Formula  Symmetry  Case  Theory  Result  observed
CrNbS2  Pc  -  r²SCAN+rVV10  gain of a non-collinear order over the lowest collinear one 1.7 meV per magnetic atom; gain of a non-collinear order with the crystal held 0.0 meV per magnetic atom; gain of a non-coplanar order over the lowest flat or collinear one 0.0 meV per magnetic atom; gain of the lowest order found, collinear or not, over the try's own 8.1 meV per magnetic atom; angle between the nearest spins that lie on no one line 120 °; net moment per magnetic atom with spins free to turn 0.00 μB  -
RhSiSb  P2_1  nonmagnetic calculation  r²SCAN+rVV10  volume 19 Å³ per atom  -
Cs4LiMgFe2(CN)12  R-3m  -  r2SCAN  bulk modulus 35 GPa  -
Mn2Ni2SbTe  F-43m  -  r2SCAN  volume 17 Å³ per atom  -
CuBe2GaS4  I-4  -  r2SCAN  bulk modulus 93 GPa  -
D019 ZrNi3  P63/mmc  -  BEEF-vdW  density 8.28 g/cm³; states at Fermi level 0.38 per eV per atom  density 8.3 g/cm³
ZrRh4Ir  P4/mmm  -  r2SCAN  bulk modulus 257 GPa  -
Ca3CSe  P3m1  -  r2SCAN  formation energy -0.9 eV per atom  -
Co4Rh5Pt  P-3m1  -  r2SCAN  shear modulus 128 GPa; Young's modulus 329 GPa  -
Sn5Ge4  P3  -  r2SCAN  net magnetic moment 0.0 μB per atom  -
Sr3RuSb3  Cmce  -  r2SCAN  largest atomic moment 0.78 μB; magnetisation 0.00 T; lead of parallel spins over the best other order -27 meV per magnetic atom  -
AcInTe2  I41/amd  -  rev-vdW-DF2  density 6.49 g/cm³; energy above competing phases 80 meV/atom  -
cadmium antimonide  R-3m  -  r²SCAN+D4  volume 33 Å³ per atom  CdSb (Pbca): volume 28.46 Å³/atom (diffraction)
CaAgCuCl4  Pm  -  r2SCAN  net magnetic moment 0.0 μB per atom  -
SrLaTi2O5F  Pmc21  -  r2SCAN  net magnetic moment 0.0 μB per atom  -
Y2CuO4  Cmce  -  derived from the RPA on the spins' coupling (on r²SCAN+U's orbitals)  lead of the best antiparallel order over parallel spins by the RPA 172 meV per magnetic atom  -